Calculated properties

GGA-PBE predicts that GaIn$_2$ScO$_6$ (R3) (biaxial ε$_∥$ = -2.4%, (0001) plane) has a lattice parameter a of 5.257 Å, a lattice constant c of 14.75 Å, a ρ of 6.214 g/cm³, a mean nearest-neighbour distance of 2.026 Å, a shortest bond length from Sc to its first coordination sphere of 2.044 Å and a distance from Sc to its farthest first-shell neighbor of 2.179 Å.

GGA-PBE predicts that NiPtZrSi$_2$ (I$\bar{4}$m2) has a near-Fermi-level density of states (DOS, window half-width ≈ 0.2 eV) of 0.686 states/eV per atom, a polycrystalline shear modulus in the Voigt-Reuss-Hill approximation of 63.49 GPa, a Young's modulus E in the Hill approximation of 169.8 GPa, an elastic modulus C$_{11}$ of 230.7 GPa, an elastic modulus C$_{12}$ of 117.9 GPa and an elastic modulus C$_{13}$ of 151.4 GPa.

SevenNet-l3i5 (machine-learned potential) predicts that CuN2Si (Pna21, no. 33) (2.5 GPa) has a mean atomic volume of 10 Å³/atom.

PET-MAD-S 1.6 (machine-learned potential) predicts that InNaClI (P4/mmm) has an elastic modulus C$_{44}$ of 3.36 GPa, an isotropic Poisson ratio (VRH) of 0.337, an aggregate compressional wave velocity V$_P$ of 2.742 km s⁻¹, a speed of sound (shear waves, polycrystal) of 1.359 km s⁻¹ and a Debye temperature Θ$_D$ from the average sound velocity of 139.6 K.

GGA-PBEsol predicts that NiRu$_2$ (P$\bar{6}$2m) has a mean atomic volume of 12 Å³/atom.

Experiment gives unstrained ZrC (Fm-3m) a shear modulus of 162 GPa, a C12 of 100 GPa (roughly, at room temperature, from phonon dispersion curves) and a C44 of 160 GPa (roughly, at room temperature, from phonon dispersion curves). Experiment gives unstrained ZrC (cubic, Fm-3m) a Young's modulus of 414 GPa. Experiment gives unstrained ZrC (face-centred cubic, Fm-3m) a Poisson's ratio of 0.2. GGA-PBE gives ZrC (Fm-3m) (on the lattice of TaC) a near-Fermi-level density of states (DOS, window half-width ≈ 0.2 eV) of 0.136 states/eV per atom, a polycrystalline shear modulus in the Voigt-Reuss-Hill approximation of 224.4 GPa, a Young's modulus E in the Hill approximation of 564.0 GPa, an elastic modulus C$_{12}$ of 169.4 GPa, an elastic modulus C$_{44}$ of 174.7 GPa and an isotropic Poisson ratio (VRH) of 0.256.

GGA-PBEsol gives SnAuSc (F$\bar{4}$3m) (with the lattice vectors of LuAuSn) an aggregate compressional wave velocity V$_P$ of 3.800 km s⁻¹, a speed of sound (shear waves, polycrystal) of 2.157 km s⁻¹ and a Debye temperature Θ$_D$ from the average sound velocity of 248.8 K.

GGA-PBEsol predicts that rock-salt YbSe (Fm$\bar{3}$m) (biaxial ε$_∥$ = +1%, (001) plane) (remark: 4f levels left out) has a strain energy per atom of 2.287 meV/atom and an average in-plane stress (tensile positive) of 1.495 GPa.

GGA-PBEsol predicts that GeSnO$_3$ (Pm$\bar{3}$m) has a polycrystalline shear modulus in the Voigt-Reuss-Hill approximation of 76.82 GPa, a Young's modulus E in the Hill approximation of 200.2 GPa, an elastic modulus C$_{11}$ of 316.5 GPa, an elastic modulus C$_{12}$ of 95.61 GPa and an elastic modulus C$_{44}$ of 60.03 GPa.

GW (G0W0@PBE) gives KH$_2$PO$_3$S (Cm) (biaxial ε$_∥$ = +3%, (100) plane) a calculated smallest direct gap of 7.309 eV.

WC predicts that ordered Na$_{0.6}$Li$_{0.4}$Cl (C2/m) has a calculated energy gap of 5.1 eV.

GGA-PBEsol predicts that SnSi$_5$Ge$_6$ (C2) (biaxial ε$_∥$ = +2%, (010) plane) has a frequency of the lowest Γ-point optical mode (negative values denote imaginary frequencies) of 74.05 cm⁻¹.

PBE+U gives MnBi$_3$O$_6$ (P31c) a formation energy from the elements of -1.5 eV per atom.

PET-OMAD-S (machine-learned potential) gives ZnHgMgTe$_3$ (Imm2) a formation energy from the elements of -0.4 eV per atom.

PET-OMat-S (machine-learned potential) gives VMgPBr (P4/mmm) a formation energy from the elements of -0.3 eV per atom.

GGA-PBEsol predicts that YAlN2 (C2/m) has a ρ of 4.343 g/cm³, a mean nearest-neighbour distance of 1.948 Å, a lattice parameter a of 11.48 Å, a b-axis lattice constant of 3.453 Å, a lattice constant c of 6.459 Å and a lattice parameter β (conventional cell) of 120.8 °.

In the lab, HgS (F-43m) shows a volume of 25.05 Å³/atom (diffraction). optB88-vdW gives wurtzite HgS (P63mc) a mean atomic volume of 27 Å³/atom.

GGA-PBE predicts that GaLi$_3$K$_2$O$_4$ (P2$_1$/c) (biaxial ε$_∥$ = -0.8%, (001) plane) has a mean atomic volume of 13 Å³/atom.

GGA-PBE predicts that Sn$_7$Ge$_3$Si$_2$ (P3m1) (-1.6% uniaxial strain parallel to [1$\bar{1}$00]) has a lattice parameter a of 4.368 Å, a lattice constant c of 21.75 Å, a ρ of 5.048 g/cm³, a mean nearest-neighbour distance of 2.627 Å, a shortest bond length from Ge to its first coordination sphere of 2.499 Å and a distance from Ge to its farthest first-shell neighbor of 2.700 Å.

CHGNet 0.3.0 (machine-learned potential) predicts that m-Ni$_4$B$_3$ (biaxial ε$_∥$ = -2%, (100) plane) has a strain energy per atom of 2.823 meV/atom and an average in-plane stress (tensile positive) of -3.134 GPa.

r²SCAN gives In8P7As (Cm) a conduction-band effective mass of 0.07 mₑ.

r²SCAN+rVV10 predicts that MnSc$_2$S$_4$Cl$_2$ (I4/mmm) ([110]–[001] shear strain: +0.75%) has a net magnetization of 0.3 Bohr magnetons per atom.

When unstrained BN (P63/mmc) is measured, the volume is 9.04 Å³/atom (diffraction). vdW-DF-C09 predicts that h-BN (P6$_3$/mmc) (-3% uniaxial strain parallel to [1$\bar{1}$00]) has a mean atomic volume of 8 Å³/atom.

GGA-PBEsol predicts that GaLiS$_2$ (P2$_1$) has a formation energy from the elements of -1.0 eV per atom.

revPBE gives TiZrMn$_2$O$_6$ (R3) (biaxial ε$_∥$ = +1.5%, (0001) plane) a calculated smallest direct gap of 1.337 eV.

GLLB-SC predicts that Zn$_5$Mg$_3$S$_7$Se (P3m1) has a calculated energy gap of 3.1 eV.

GGA-PBEsol gives a 2D sheet of SnZrS$_2$Se$_2$ a lattice parameter a of 3.650 Å, a b-axis lattice constant of 6.566 Å, a mean nearest-neighbour distance of 2.583 Å and a thickness d from the bottommost to the topmost atom of 3.201 Å.

GGA-PBEsol gives AlInZn$_2$O$_5$ (P6$_3$/mmc) a formation energy from the elements of -2.0 eV per atom.

GGA-PBEsol predicts that alpha-GeTe (R3m) (biaxial ε$_∥$ = -1%, (0001) plane) has an ε$_{zz}$ (z normal to the (0001) plane) of 0.931 %.

r²SCAN+rVV10 gives Nb$_4$TaZrN$_6$ (C2/m) (at 5 GPa) a near-Fermi-level density of states (DOS, window half-width ≈ 0.4 eV) of 0.288 states/eV per atom.

HSE06 predicts that Al$_2$In$_2$AsSb$_3$ (Pmm2) (biaxial ε$_∥$ = -1.6%, (100) plane) has a calculated smallest direct gap of 1.074 eV.

GGA-PBE gives SrAgSeH (P4/nmm) a polycrystalline shear modulus in the Voigt-Reuss-Hill approximation of 24.04 GPa, a Young's modulus E in the Hill approximation of 61.01 GPa, an elastic modulus C$_{11}$ of 90.85 GPa, an elastic modulus C$_{12}$ of 25.24 GPa and an elastic modulus C$_{13}$ of 32.20 GPa.